## Al₃As₂P (I4̄m2)
PBEsol0 results
theoretical E_gap: 2.8 eV

## C₃Hf₂NV₂ (Pmmm)
r2SCAN results
mean atomic volume: 11 Å^3/atom

## Mo₂SSe₇V₂ (P3m1)
rMS-RPBEl results
remark: doubtful: it includes the strain energy of another functional's geometry
ΔEf: -0.6 eV atom⁻¹

## Sc6RuP2 (P-62m)
optB88-vdW results
ΔEf: -0.9 eV atom⁻¹

## CaAgIn2 (R3m)
r2SCAN results
resistivity–mean free path product in the basal plane: 15.44 10⁻¹⁶ Ω m²
ρ0λ along c: 18.18 10⁻¹⁶ Ω m²

## Ag₃O₄Sb (P4̄3n), under uniaxial strain of +1% in the [110] direction
optB88-vdW results
theoretical E_gap: 0.0 eV

## BaCd₂Cs₂O₄ (C2/m)
MACE-MPA-0+D3(BJ) (machine-learned potential) results
shear modulus (VRH average): 15.59 GPa
isotropic Young's modulus in the Voigt–Reuss–Hill (VRH) scheme: 41.28 GPa
ν_VRH: 0.324
polycrystalline longitudinal sound velocity: 3.289 km s⁻¹
polycrystalline transverse sound velocity: 1.680 km s⁻¹
θD^el: 196.7 K

## AsP₃Se₂Te₂Zr₄ (P1)
MACE-MPA-0 (machine-learned potential) results
shear modulus (VRH average): 46.32 GPa
isotropic Young's modulus in the Voigt–Reuss–Hill (VRH) scheme: 116.0 GPa
max. Γ phonon freq. (computed cell): 301.9 cm-1
formation energy referenced to the Imm2 phases of Zr₂As₂TeSe and Zr₂P₂TeSe: 3.380 meV atom⁻¹
ν_VRH: 0.252
polycrystalline longitudinal sound velocity: 4.747 km s⁻¹

## ordered Hf₀.₅Ti₀.₅O₂ (P4̄2₁m)
r2SCAN results
minimum optical phonon frequency ω_min at the Γ point (imaginary modes negative): 57.15 cm-1

## CN₂Nb₂W (Amm2), +3% shear, axes [010] and [001]
r2SCAN results
minimum optical phonon frequency ω_min at the Γ point (imaginary modes negative): 158.3 cm-1

## KRhTe₂ (P3̄m1)
QSGW results
theoretical E_gap: 1.3 eV

## Pt₅S₃Se₅Te₂ (P3m1), -1% (0001) biaxial strain
r²SCAN+rVV10 results
theoretical E_gap: 0.0 eV

## Mo₄Rh (R3̄m)
r2SCAN results
ΔEf: 0.1 eV atom⁻¹

## ordered AlAs₀.₂Sb₀.₈ (R3m), +1.5% shear, axes [0001] and [112̄0]
MACE-MPA-0 (machine-learned potential) results
minimum optical phonon frequency ω_min at the Γ point (imaginary modes negative): 37.49 cm-1

## BiNb₂O₈Sb (P1̄)
LDA results
theoretical E_gap: 2.5 eV

## SnTi₂V (Ama2)
r2SCAN results
ΔEf: -0.2 eV atom⁻¹

## Nb4Ru3Al (P4/mmm)
PET-OMAD-S (machine-learned potential) results
elastic tensor component C44: 71.41 GPa
ν_VRH: 0.354
polycrystalline longitudinal sound velocity: 5.437 km s⁻¹
polycrystalline transverse sound velocity: 2.582 km s⁻¹
θD^el: 344.9 K

## La6IrO12 (R-3), +1.6% uniaxial strain along [0001]
HSE06 results
maximum site-projected spin moment: 1.494 Bohr magnetons
E(ε) − E(0): 1.843 meV atom⁻¹
uniaxial tensile stress (negative in compression): 2.268 GPa

## CCa₂CuIr (P4/mmm)
PBEsol results
remark: without LO-TO splitting
highest optical phonon frequency at Γ: 839 cm-1

## YScN2 (Cmmm)
PBEsol results
minimum optical phonon frequency ω_min at the Γ point (imaginary modes negative): -78.10 cm-1

## Ca₂CdO₆S (R3̄)
HSE06 results
theoretical smallest valence-to-conduction band gap at the same k-point: 4.051 eV

## BNiRh₂Y (P4/mmm)
PBEsol results
remark: doubtful
basal-plane resistivity due to electron-phonon scattering at 300 K: 9.800 μΩ cm
c-axis resistivity due to electron-phonon scattering at 300 K: 18.66 μΩ cm
electron-phonon coupling parameter: 0.058
mean free path le of conduction electrons at 300 K: 102.9 nm

## AlMg₂NbO₆ (R3)
r2SCAN results
static dielectric constant ε0: 18

## AsGa₆P₅ (Pmm2)
r2SCAN results
theoretical smallest valence-to-conduction band gap at the same k-point: 1.786 eV

## xenotime-type lutetium phosphate, at p = 6 GPa
r2SCAN results
mean atomic volume: 11 Å^3/atom
experiment: LuPO4 (I41/amd) at ambient pressure: volume = 11.40 Å³/atom (diffraction)

## Ba₂O₄Pd (Cmmm)
r2SCAN results
remark: doubtful
one-third of the trace of the high-frequency dielectric tensor: 4.840
n∞ (orientational average): 2.200

## GeN (Pnnm)
PBEsol results
max. Γ phonon freq. (computed cell): 841.4 cm-1

## LaCuGe2 (R-3m)
HSE06 results
elastic tensor component C44: 35.35 GPa

## rock-salt CaO (Fm-3m)
r²SCAN+D4 results
one-third of the trace of the high-frequency dielectric tensor: 3.526
n∞ (orientational average): 1.878
birefringence n∥ − n⊥ relative to the optic axis: 0.000
experiment: electronic permittivity = 3.28 (square of refractive index, labelled sodium D line), refractive index = 1.838 (cubic, at 589 nm, 298 K)

## Sn3S5Se (P31m), +0.75% biaxial strain in the (0001) plane
r²SCAN+D3(BJ) results
minimum optical phonon frequency ω_min at the Γ point (imaginary modes negative): 70.55 cm-1

## AgCd₂Sc (Fm3̄m), +0.8% (111) biaxial strain
HSE06 results
minimum optical phonon frequency ω_min at the Γ point (imaginary modes negative): 96.58 cm-1

## AgAl₂AuO₄ (P6̄m2)
PBEsol results
me*: 0.54 m0